Q: What does LDA give for Co3Ni2Si10 (space group C2/m, #12)?
A: The cell parameter a is 12.43 Å, the b is 3.748 Å, the c-axis lattice parameter is 9.194 Å, the ρ is 5.126 g/cc, the average nearest-neighbor distance ⟨dNN⟩ is 2.277 Å and the conventional-cell β is 119.5 deg.

Q: What does PBEsol give for CoFe (space group R-3m, #166)?
A: The cell parameter a is 2.490 Å, the c-axis lattice parameter is 12.15 Å, the ρ is 8.762 g/cc, the average nearest-neighbor distance ⟨dNN⟩ is 2.484 Å and the shortest interatomic contact is 2.484 Å.
As measured, CoFe (phase not stated) has a density of 8031 kg/m³.

Q: What does PBEsol give for Bi substituting for Si in Ge3Si3N8 (space group R3) (1 in 6)?
A: The cell parameter a is 9.541 Å, the c-axis lattice parameter is 5.838 Å, the average distance from the dopant site to its 4 nearest neighbors is 2.192 Å and the ΔV/V (per-atom volumes) is 5.918 %.

Q: What does r²SCAN give for Sn_Al (site 2 of 2) in ordered AlIn0.5Ga0.5O3 (space group R3, #146) (1 of 8 replaced)?
A: The cell parameter a is 5.070 Å, the c-axis lattice parameter is 13.52 Å, the average distance from the dopant site to its 6 nearest neighbors is 2.082 Å and the ΔV/V (per-atom volumes) is 3.895 %.

Task: estimate the PBE result for diamond (carbon).
Answer: cell parameter a 3.568 Å, ρ 3.513 g/cc, average nearest-neighbor distance ⟨dNN⟩ 1.545 Å and shortest distance between non-H atoms 1.545 Å
Experimentally, it has a = 3.57 Å (diamond) and a density of 3.51 g/cm³ (cubic).

Q: What does PBEsol give for GeTe (germanium monotelluride) (space group P63/mmc, #194)?
A: The cell parameter a is 4.089 Å, the c-axis lattice parameter is 7.189 Å, the ρ is 6.387 g/cc, the average nearest-neighbor distance ⟨dNN⟩ is 2.967 Å and the shortest interatomic contact is 2.967 Å.
Measurements on GeTe (R3m) find a density of 6.19 g/cm³ (298 K).

Task: estimate the PBEsol result for rutile titania.
Answer: cell parameter a 4.594 Å, c-axis lattice parameter 2.943 Å, ρ 4.270 g/cc, average nearest-neighbor distance ⟨dNN⟩ 1.944 Å and mean O–neighbor distance (3 nearest neighbors) 1.955 Å
Measurements on it find a = 4.594, c = 2.959 Å (rutile) and a density of 4.28 g/cm³ (rutile).

Task: estimate the PBE result for Si_B in calcite-type aluminum orthoborate (1 of 8 replaced).
Answer: cell parameter a 4.550 Å, c-axis lattice parameter 13.98 Å, average distance from the dopant site to its 3 nearest neighbors 1.654 Å and ΔV/V (per-atom volumes) 2.491 %

Task: estimate the PBEsol result for a nanosheet of VWS2Se2.
Answer: cell parameter a 3.213 Å, b 5.582 Å and thickness excluding van der Waals radii 3.138 Å

Q: What does PBE+D3(BJ) give for I_S in 2H-molybdenum disulphide (x_I = 6.25%)?
A: The cell parameter a is 3.164 Å, the c-axis lattice parameter is 12.35 Å, the average distance from the dopant site to its 3 nearest neighbors is 2.787 Å and the ΔV/V (per-atom volumes) is 3.365 %.

Task: estimate the PBE+D3(BJ) result for MnBi2Te4 (space group R-3m, #166).
Answer: cell parameter a 4.280 Å, c-axis lattice parameter 40.34 Å, ρ 7.654 g/cc, average nearest-neighbor distance ⟨dNN⟩ 2.975 Å and average interlayer distance d 13.45 Å
In the lab, it shows a = 4.331, c = 40.915 Å (powder X-ray diffraction refinement).

Task: estimate the PBE result for PtGa2 (space group I4/mmm, #139) (biaxially strained by -0.8% in the (001) plane).
Answer: cell parameter a 4.215 Å and c-axis lattice parameter 6.089 Å

Q: What does PBE+D3(BJ) give for Mo2S3Se (space group P-3m1)?
A: The cell parameter a is 3.179 Å and the c-axis lattice parameter is 24.45 Å.

Q: What does PBEsol give for O_N (next to 6 Ti) in ordered Hf0.4Ti0.6N (space group I4/mmm, #139) (x_O = 20%)?
A: The cell parameter a is 3.076 Å, the c-axis lattice parameter is 21.71 Å, the average distance from the dopant site to its 6 nearest neighbors is 2.155 Å and the ΔV/V (per-atom volumes) is 0.195 %.

Task: estimate the PBEsol result for rock-salt tin arsenide (space group Fm-3m, #225).
Answer: cell parameter a 5.717 Å, ρ 6.881 g/cc, average nearest-neighbor distance ⟨dNN⟩ 2.859 Å and shortest interatomic contact 2.859 Å
When it is measured, a = 5.727 Å (NaCl type).

Task: estimate the PBE result for B_Ge in BaHgGeSe4 (space group Ama2, #40) (1 of 4 replaced).
Answer: cell parameter a 11.38 Å, b 11.23 Å, c-axis lattice parameter 6.771 Å, average distance from the dopant site to its 4 nearest neighbors 2.076 Å and ΔV/V (per-atom volumes) -1.958 %

Task: estimate the r²SCAN result for zinc-blende indium(III) antimonide (space group F-43m, #216).
Answer: cell parameter a 6.559 Å, ρ 5.569 g/cc, average nearest-neighbor distance ⟨dNN⟩ 2.840 Å and mean In–neighbor distance (4 nearest neighbors) 2.840 Å
In experiments on it, a = 6.478 Å (300 K) and the density is 5770 kg/m³ (cubic -43m).

Q: What does PBE give for ordered Ga0.4Al0.6P0.6As0.4 (space group Imm2, #44)?
A: The cell parameter a is 3.959 Å, the b is 19.78 Å and the c-axis lattice parameter is 5.594 Å.

Q: What does PBEsol give for MoGeSi (space group I4mm, #107)?
A: The cell parameter a is 3.244 Å, the c-axis lattice parameter is 8.003 Å, the ρ is 7.753 g/cc, the average nearest-neighbor distance ⟨dNN⟩ is 2.613 Å and the mean Mo–neighbor distance (10 nearest neighbors) is 2.651 Å.

Q: What does PBE give for ZnInAlO4 (space group R3m)?
A: The cell parameter a is 3.292 Å and the c-axis lattice parameter is 25.92 Å.

Q: What does PBE give for a (10-10)-cut slab of CdTe (cadmium telluride) (film thickness ~12 Å)?
A: The cell parameter a is 4.682 Å, the b is 7.677 Å, the average nearest-neighbor distance ⟨dNN⟩ is 2.817 Å and the thickness excluding van der Waals radii is 9.975 Å.

Q: What does PBE give for WGeSi (space group Cmcm, #63)?
A: The cell parameter a is 4.655 Å, the b is 8.075 Å, the c-axis lattice parameter is 4.646 Å, the ρ is 10.82 g/cc, the average nearest-neighbor distance ⟨dNN⟩ is 2.651 Å and the shortest interatomic contact is 2.651 Å.

Task: estimate the r²SCAN result for Pb5Sn2S4Se3 (space group Imm2, #44).
Answer: cell parameter a 4.241 Å, b 6.027 Å and c-axis lattice parameter 30.09 Å

Q: What does PBE give for YIrCoSi2 (space group I-4m2, #119)?
A: The cell parameter a is 3.974 Å, the c-axis lattice parameter is 9.952 Å, the ρ is 8.372 g/cc, the average nearest-neighbor distance ⟨dNN⟩ is 2.496 Å and the shortest interatomic contact is 2.353 Å.

Task: estimate the PBE+D3(BJ) result for As4P (space group Cm, #8).
Answer: cell parameter a 13.42 Å, b 3.727 Å and c-axis lattice parameter 9.185 Å

Q: What does PBEsol give for a nanosheet of ordered Sn0.75Si0.25S2?
A: The cell parameter a is 6.150 Å, the b is 7.114 Å and the thickness excluding van der Waals radii is 2.981 Å.

Q: What does PBE give for C substituting for Ge in SnGe (space group P63mc) (1 in 24)?
A: The cell parameter a is 4.348 Å, the c-axis lattice parameter is 7.152 Å, the average distance from the dopant site to its 4 nearest neighbors is 2.304 Å and the ΔV/V (per-atom volumes) is -2.397 %.

Task: estimate the PBE+D3(BJ) result for Y substituting for Ta (next to 3 S and 3 Se) in TaWS2Se2 (space group P3m1) (1 in 6).
Answer: cell parameter a 3.325 Å, c-axis lattice parameter 24.71 Å, average distance from the dopant site to its 6 nearest neighbors 2.719 Å and ΔV/V (per-atom volumes) 2.050 %

Task: estimate the PBE+D3(BJ) result for Ti substituting for Nb in LuNbSe4 (space group P-6m2) (under -1% of biaxial strain in the (0001) plane, 1 in 4).
Answer: cell parameter a 3.492 Å, c-axis lattice parameter 13.02 Å, average distance from the dopant site to its 6 nearest neighbors 2.596 Å and ΔV/V (per-atom volumes) -0.202 %

Task: estimate the PBEsol result for Ba_Rb in Rb2Pt3S4 (space group Fmmm, #69) (1 of 8 replaced).
Answer: cell parameter a 6.376 Å, b 10.77 Å, c-axis lattice parameter 12.76 Å, average distance from the dopant site to its 18 nearest neighbors 3.740 Å and ΔV/V (per-atom volumes) -1.337 %

Task: estimate the PBE result for ordered In0.25Ga0.25Al0.5N (space group P2221, #17).
Answer: cell parameter a 4.606 Å, b 9.141 Å and c-axis lattice parameter 4.603 Å

Task: estimate the r²SCAN result for Ge_Si (next to 2 Pd, 5 Si, 2 Ti and 3 Zr) in Zr2TiPdSi4 (space group Pm, #6) (x_Ge = 12.5%).
Answer: cell parameter a 5.312 Å, b 3.743 Å, c-axis lattice parameter 6.628 Å, average distance from the dopant site to its 12 nearest neighbors 2.859 Å and ΔV/V (per-atom volumes) 0.999 %